Compound & Symmetry & Case & experiment & Theory & Remark & Result \\
\hline
Li3RhO4 & #65 & biaxially strained by +2% in the (010) plane & - & LDA & - & theoretical bandgap energy 0.3 eV \\
ZrPtCoZn & I-4m2 & - & - & HSE06 & - & longitudinal sound speed in the polycrystalline material 4.557 km s⁻¹; polycrystalline shear wave velocity 2.242 km s⁻¹; Debye temperature (elastic) 299.4 K \\
VMnGa2 & #216 & at the lattice parameters of VMnAl2 & - & MACE-MPA-0 (machine-learned potential) & - & lowest optical phonon frequency at Γ (imaginary shown as negative) 143.4 1/cm \\
MoRh2Al & I4/mmm & - & - & GGA-PBEsol & without LO-TO splitting & highest optical phonon frequency at Γ 322 1/cm \\
Co3Zn & #123 & - & - & rev-vdW-DF2 & without LO-TO splitting & highest optical phonon frequency at Γ 269 1/cm \\
BaN2 & #15 & - & - & GGA-PBEsol & - & N(E) within ~0.2 eV of EF 0.458 states/eV per atom \\
open-framework Si (Si24) & #63 & - & smallest direct gap 1.51 eV (single crystal, optical absorption) & N12-SX & - & theoretical Eg^dir 1.183 eV \\
ScAgCuIn & #216 & - & - & r²SCAN & - & V/N 18 A^3/atom \\
Ca2Ag2SeTeF2 & #99 & - & - & PBE0 & - & lowest optical phonon frequency at Γ (imaginary shown as negative) 50.60 1/cm \\
Cs2Rb2OAt2 & #139 & - & - & r²SCAN & - & length of lattice vector a 5.748 Å; length of lattice vector c 19.21 Å; D_calc 4.565 g/cc; average nearest-neighbour interatomic distance 3.123 Å \\
CaLa2Ir & #160 & at 6 GPa & - & optB88-vdW & without LO-TO splitting & highest optical phonon frequency at Γ 167 1/cm \\
Li3Lu3ZnAg2 & #174 & - & - & SevenNet-l3i5 (machine-learned potential) & - & formation energy per atom -0.2 eV/atom \\
Hf2Zr2CN3 & Pmm2 & - & - & GGA-PBEsol & - & lowest optical phonon frequency at Γ (imaginary shown as negative) 125.2 1/cm; electron-phonon coupling strength λ 0.554; electron mean free path (EMFP) at room temperature 7.177 nm \\
HgSnS2 & #186 & - & - & MS2 & - & harmonic mean of the directional hole effective masses 0.994 m_0 \\
Tl2VF6 & #225 & uniaxial strain ε = +1.6% along [111] & - & r²SCAN & doubtful: the cells may be in different spin or electronic states, so their differences needn't come from the stated change & N(E) within ~0.2 eV of EF 0.592 states/eV per atom; highest spin moment of any atom 0.872 μ_B; energy difference ΔE with respect to the unstrained lattice -8.304 meV per atom \\
GdIr2Ga2 & #139 & uniaxial strain ε = +1% along [001] & - & PBEsol+SOC & - & N(E) within ~0.2 eV of EF 0.580 states/eV per atom; highest spin moment of any atom 6.761 μ_B; maximum on-site orbital magnetic moment (absolute value) 0.041 μ_B \\
RbSnSb & #160 & - & - & PET-MAD-S 1.6 (machine-learned potential) & - & V/N 39 A^3/atom \\
RbK2LaCl6 & #146 & uniaxial strain ε = +4.5% along [0001] & - & GGA-PBEsol & without LO-TO splitting & highest optical phonon frequency at Γ 241 1/cm \\
L12 Ni3Fe & - & biaxially strained by +2.4% in the (001) plane & unstrained Ni3Fe (Pm-3m): volume 11.14 Å³/atom (diffraction) & MACE-MPA-0 (machine-learned potential) & - & V/N 11 A^3/atom \\
BaCuScSe3 & #11 & - & - & GGA-PBEsol & - & D_calc 5.552 g/cc; average nearest-neighbour interatomic distance 2.651 Å; length of lattice vector a 8.388 Å; cell parameter along the b axis 3.996 Å; length of lattice vector c 9.031 Å; cell angle beta (conventional cell) 107.4 ° \\
CdRhNiPb & #216 & - & - & GGA-PBEsol & without LO-TO splitting & highest optical phonon frequency at Γ 165 1/cm \\
Heusler MnFe2Ge & - & - & - & vdW-DF-cx & - & N(E) within ~0.2 eV of EF 1.036 states/eV per atom; mean Fermi speed 1.362 10⁵ m/s; spin polarisation near the Fermi level 94.94 %; highest spin moment of any atom 2.534 μ_B \\
In3P2As & #186 & - & - & RS-DDH & - & theoretical Eg^dir 0.836 eV \\
BeAg2TiS4 & #121 & - & - & LDA & - & lowest optical phonon frequency at Γ (imaginary shown as negative) 47.20 1/cm \\
Ru3NiSi2 & #115 & - & - & HSE06 & - & N(E) within ~0.2 eV of EF 0.613 states/eV per atom \\
Zn4Si & #121 & at the lattice parameters of Au4Si & - & HSE06 & without LO-TO splitting & highest optical phonon frequency at Γ 309 1/cm \\
RbLiZnF6 & #149 & at the lattice parameters of RbLiHgF6 & - & HSE06 & without LO-TO splitting & highest optical phonon frequency at Γ 447 1/cm \\
TiCoAuGa & I-4m2 & at 4 GPa & - & GGA-PBEsol & - & N(E) within ~0.2 eV of EF 0.389 states/eV per atom; mean Fermi speed 2.328 10⁵ m/s; spin polarisation near the Fermi level 61.83 %; highest spin moment of any atom 0.904 μ_B \\
BiSb & R3m & - & - & r²SCAN-L & doubtful: so small a gap may close between the k-points & theoretical bandgap energy 0.1 eV \\
GaAl4P4As & R3m & - & - & r²SCAN & - & formation energy per atom -0.7 eV/atom \\
ordered ZnSn0.75Ge0.25N2 & #1 & at 15 GPa & - & optPBE-vdW & - & theoretical Eg^dir 0.885 eV \\
ordered Mg0.5Cd0.5Se0.5Te0.5 & #160 & - & - & PET-OMat-S (machine-learned potential) & - & single-crystal elastic constant C44 11.71 GPa; ν_VRH 0.339; longitudinal sound speed in the polycrystalline material 3.550 km s⁻¹; polycrystalline shear wave velocity 1.752 km s⁻¹; Debye temperature (elastic) 185.1 K \\